Computed values

Formula & Space group & Case & experimental value & Functional & V/N [Å^3/atom] \\
\hline
indium antimonide & #71 & - & InSb (F-43m): volume = 34.12 Å³/atom (diffraction) & DFT-LDA & 26 \\
chromium(III) telluride & #163 & - & volume = 24.27 Å³/atom (diffraction) & CHGNet 0.3.0 (machine-learned potential) & 26 \\
YInF$_{6}$ & #123 & (110) in-plane biaxial strain of +1.5% & - & PET-MAD-S 1.6 (machine-learned potential) & 19 \\
NaV$_{2}$O$_{5}$ & #59 & pressurized to 3 GPa & NaV2O5 (Pmmn) at ambient pressure: volume = 12.25 Å³/atom (295 K, diffraction) & GGA-PBEsol & 11 \\
Fe4N & R-3m & - & Fe4N (P-43m): volume = 10.89 Å³/atom (diffraction) & MACE-MPA-0 (machine-learned potential) & 11 \\
ordered Cd$_{0.5}$Zn$_{0.5}$S & #115 & [110] axis strained uniaxially by +2% & - & Stillinger-Weber (force field) & 22 \\
alpha-gallium oxide & #167 & - & Ga2O3 (C2/m): volume = 10.44 Å³/atom (273 K, diffraction) & GGA-PBEsol & 10 \\
HfSiC2 & P63mc & - & - & GGA-PBE & 13 \\